Computed values

Formula & Symmetry & System & expt. & Theory & Remark & Result \\
\hline
Sc$_2$ZrNi$_2$ & R$\bar{3}$, rhombohedral & $\mathrm{H_{i}}$ & - & r²SCAN & - & binding energy of one added H atom 1.05 eV; volume that one added H atom takes up 0.2 Å³; change of the cell's net moment with one H atom added 0.00 μB \\
HgPbP$_{14}$ & Pnma, orthorhombic & - & volume = 21.27 Å³/atom (diffraction) & r²SCAN & - & volume 22.5 Å³/atom \\
chalcopyrite AgInS$_2$ & I$\bar{4}$2d, tetragonal & - & - & r²SCAN & - & net moment 0.00 μB/atom \\
Sr in a 10 nm thick Ga$_{18}$In$_{18}$N$_{36}$ layer & - & - & - & VASP (PBE) & - & level above the valence edge 0.4292 eV; log10 of the SRH lifetime -4.28 s; log10 of the internal quantum efficiency at 10 A/cm² 1.90 % \\
InP subjected to +0.45% strain with Cd impurities at a density of 1×10¹³ cm⁻³ & - & - & - & VASP (r²SCAN) & - & binding energy 43.9 meV; rms radius 2.37 nm; freeze-out temperature 50.5 K \\
Al$_{16}$Ga$_{20}$N$_{36}$ doped with calcium & - & - & - & HSE06 with charge correction, and PBE+U band edges corrected to HSE06 & - & level above the valence edge 1.006 eV \\
Cs$_3$BiCl$_6$ & P2$_1$/c, monoclinic & - & - & HSE06 & - & calculated least direct gap 5.10 eV \\
LaLuMg$_2$(110) & Fm$\bar{3}$m, cubic & - & - & r²SCAN & - & surface energy 0.97 J/m2 \\
Si: silicon with 2 Pt and 2 H added, structure 5f05d8 & - & - & - & our DFT code (PBEsol) & - & energy from the start -1.09 eV \\
GaP with 1×10¹⁵ cm⁻³ Be at +0.55% strain & - & - & - & VASP (PBEsol) & the next with an even envelope & splitting to the next level 28.8 meV \\
scheelite-type AgTcO$_4$ & I4$_1$/a, tetragonal & - & volume = 13.84 Å³/atom (100 K, diffraction) & r²SCAN & - & volume 13.5 Å³/atom \\
PbBiO$_2$Br & Cmcm, orthorhombic & - & - & HSE06+D3 & - & volume 19.7 Å³/atom \\
La$_3$CuTiS$_7$(20$\bar{2}$1) & P6$_3$, hexagonal & - & - & r²SCAN & - & surface energy 0.71 J/m2 \\
YbAu2 & Imma & - & - & r²SCAN+rVV10 & - & density 14.77 g/cm³; energy above competing phases 14 meV/atom; cohesive energy 4.09 eV/atom; states at Fermi level 0.55 per eV per atom \\
Tb$_2$CrN$_2$S$_2$ & I4/mmm, tetragonal & - & - & r²SCAN & - & energy of formation -1.73 eV/atom \\
WS$_2$ grown at 600 °C (anion share 0.1) with As at a doping level of 10^18 cm⁻³ & - & - & - & VASP (PBEsol) & an upper limit & log10 of the compensating charge per cm³ 12 \\
delta-YH$_2$ & Fm$\bar{3}$m, cubic & - & formation enthalpy = -221.8 kJ/mol (cubic, 298 K) & r²SCAN & - & energy of formation -0.80 eV/atom \\
NaCl-type LaSe & - & - & formation enthalpy = -398.5 kJ/mol (298 K) & r²SCAN & - & energy of formation -2.26 eV/atom \\
ordered Ba$_{0.25}$Ca$_{0.75}$Te & R$\bar{3}$m, rhombohedral & - & - & r²SCAN+rVV10 & - & density 4.61 g/cm³; energy above competing phases 22 meV/atom; cohesive energy 4.31 eV/atom \\
BaCu & Pnma, orthorhombic & - & - & r²SCAN & - & energy of formation 0.01 eV/atom \\
NaCl-type TlBr & - & - & TlBr (CsCl type, Pm-3m): band gap = 2.68 eV & HSE06 & - & calculated band gap 2.87 eV \\
HfO2: polar orthorhombic HfO2 with 1 N, 1 Y and 1 H added, and 1 Hf and 1 O removed, in charge state −1, structure d422b7 & - & - & - & our DFT code (PBEsol) & - & energy from the start -0.70 eV \\
PtS2 & P21/c & - & PtS2 (P-3m1): volume = 18.26 Å³/atom (diffraction) & r²SCAN+D4 & - & volume 19.7 Å³/atom \\
Al$_{48}$N$_{48}$ doped with sulfur & - & - & - & VASP (PBEsol, Makov-Payne) & - & (+/−) depth -0.166 eV; optical ionisation energy 0.576 eV \\